Calculated properties

Formula	Symmetry	observed	Method	Result
Y$_{5}$P$_{4}$O	#79	-	r2SCAN	C16 -4.6 GPa
In2Si2O7	Fd-3m	-	r2SCAN with spin–orbit coupling	r2SCAN band gap with spin-orbit coupling 2.67 eV
Mg$_{4}$MnSe$_{5}$	#8	-	r2SCAN+rVV10	shortest Mn–Se bond length 2.53 Å; shortest Mg–Se bond length 2.56 Å
Ba2ZnTeO6	Fm-3m	Ba2ZnTeO6 (12-layer polytype, R-3m): band gap = 3.52 eV (powder, UV-visible absorption)	GW (G₀W₀@r2SCAN)	calculated VBM–CBM gap 3.11 eV
Yb$_{3}$Pt$_{2}$Ga$_{9}$	#71	-	r2SCAN	C44 69.9 GPa; C55 65.3 GPa; C66 55.0 GPa
C$_{11}$H$_{11}$N$_{3}$O$_{6}$S	#9	-	r2SCAN+rVV10	shortest H–O bond length 0.99 Å; shortest H–N bond length 1.01 Å; shortest C–H bond length 1.08 Å; shortest O–N bond length 1.23 Å; shortest C–N bond length 1.32 Å; shortest C–O bond length 1.34 Å
V$_{8}$Ga	#69	-	r2SCAN	(ρλ)_max (worst transport axis) 16.1 ×10⁻¹⁶ Ω m²; transport spin polarisation -13 %
ZrSeCl	#59	-	r2SCAN+rVV10	Zr 4d electron count per atom (filled states) 2.9; Se 4p electron count per atom (filled states) 4.4; occupied Se 4p band center relative to the Fermi level -4.15 eV; Cl 3p electron count per atom (filled states) 5.4; occupied Cl 3p band center relative to the Fermi level -4.79 eV
La$_{3}$SbAsO	#11	-	r2SCAN+rVV10	V/N 29.9 Å³/atom
AuZn$_{4}$Ga	#74	-	r2SCAN	Drude plasma frequency 7.13 eV; rms Fermi velocity ⟨v_F²⟩^(1/2) 11.3 ×10⁵ m/s; ρ$_{0}$ × λ 11.6 ×10⁻¹⁶ Ω m²; minimum plasma frequency 5.52 eV; largest intraband plasma frequency 8.11 eV; ρλ product along the best axis 9.32 ×10⁻¹⁶ Ω m²
SrNb$_{2}$Ir$_{2}$	#139	-	r2SCAN	imaginary part of the interband dielectric function at 3 eV 11; imaginary part of the interband dielectric function at 5 eV 13
FeSnWO$_{6}$	#15	-	r2SCAN+U	hole effective mass along the b axis 12 m_e; hole mass parallel to the c-axis 26 m_e
Mg$_{2}$NiCu$_{5}$	#123	-	r2SCAN	Drude plasma frequency 6.81 eV; rms Fermi velocity ⟨v_F²⟩^(1/2) 7.97 ×10⁵ m/s; ρ$_{0}$ × λ 8.72 ×10⁻¹⁶ Ω m²; minimum plasma frequency 6.80 eV; largest intraband plasma frequency 6.85 eV; ρλ product along the best axis 8.46 ×10⁻¹⁶ Ω m²
CaRh$_{3}$GeSi	#187	-	r2SCAN	hyperbolic spectral bandwidth Δ(ħω) 0.00 eV; interband ε$_{2}$ averaged over 800–2500 nm 22
C4H3CuI2N2	P21/c	-	r2SCAN+rVV10	bulk modulus divided by modulus of rigidity 2.96; longitudinal wave velocity 2.95 km/s; speed of sound (transverse waves) 1.42 km/s; mean sound speed 1.60 km/s; T$_{D}$ 191 K; lower limit of lattice thermal conductivity 0.52 W m-1 K-1
La$_{2}$Au$_{6}$Zn	#164	-	r2SCAN	electronic DOS at the Fermi energy 0.42 per eV per atom